Computed values

According to SevenNet-0 (machine-learned potential), SnGe2O6 in C2 has a volume of 15.6 Å³ per atom.
At the MACE-MPA-0 (machine-learned potential) level, base-centered orthorhombic (BCO) TiNi shows a volume of 13.8 Å³ per atom. Experimentally, TiNi (P21/m) has a volume of 13.73 Å³/atom (diffraction).
At the MACE-MPA-0 (machine-learned potential) level, BaSrTi2O6 in Cm shows a volume of 12.9 Å³ per atom.
According to non-SCC DFTB (tight binding), low cristobalite (silicon dioxide) has a volume of 13.5 Å³ per atom. In the lab, it shows a volume of 14.40 Å³/atom (338 K, diffraction).